When Zn3HgSe4 in P-43m is calculated with DFT-PBEsol, the volume is 23.9 Å³ per atom. Measurements on ZnO (P63mc) find a volume of 11.90 Å³/atom (293 K, diffraction). We ran DFT-PBEsol on B3 ZnO and found that its volume is 11.8 Å³ per atom. Experiment gives unstrained SnCu (P63/mmc) a volume of 19.33 Å³/atom (diffraction). We ran DFT-r2SCAN on NiAs-type SnCu ((0001)-plane biaxial strain: +2.4%) and found that its volume is 19.3 Å³ per atom. In experiments on AlAs (F-43m), the volume is 22.67 Å³/atom (diffraction). When zinc blende AlAs in F-43m is calculated with PET-OMat-S (machine-learned potential), the volume is 23.6 Å³ per atom. We ran SCAN on LiBaF3 in Pm-3m and found that its volume is 12.6 Å³ per atom. We ran MACE-MPA-0 (machine-learned potential) on ScGaN2 in P-4m2 and found that its volume is 13.1 Å³ per atom. When InAl2As3 in I-4m2 is calculated with PET-OMAD-S+D3(BJ) (machine-learned potential), the volume is 23.8 Å³ per atom. In experiments on Cu (Fm-3m) at ambient pressure, the volume is 11.60 Å³/atom (diffraction). We ran PET-OMAD-S (machine-learned potential) on Cu in Fm-3m (at 6 GPa) and found that its volume is 10.9 Å³ per atom.